DFT results

## AlMn2Si2 [P-3m1]
MACE-MPA-0 (machine-learned potential) results
remark: not the ground state
bulk modulus: 130 GPa

## half-Heusler HfCoBi [F-43m]
LDA results
mean electron effective mass: 1.41 electron masses

## Mg2Sb3As [C2]
HSE06 results
formation energy: -0.29 eV per atom

## Li2NaPBr6 [R-3]
r2SCAN+D3(BJ)-ATM results
formation energy: -1.31 eV per atom

## La3Zn2 [Immm]
rev-vdW-DF2 results
remark: doubtful: it includes the strain energy of another functional's geometry
formation energy: -0.20 eV per atom

## GaP [I4/m], at 1 GPa
GGA-PBEsol results
remark: without LO-TO splitting
highest zone-center phonon frequency: 400 cm⁻¹
experiment: GaP (F-43m) at ambient pressure: highest zone-centre phonon 366 cm⁻¹ (300 K, infrared reflectivity)

## ScZrLa2Ge2 [Immm], at p = 8 GPa
GGA-PBEsol results
density of states within about 0.2 eV of the Fermi level: 1.166 states/eV per atom

## Zn2Ag2MgSr [P-3m1]
HISS results
remark: without LO-TO splitting
highest zone-center phonon frequency: 206 cm⁻¹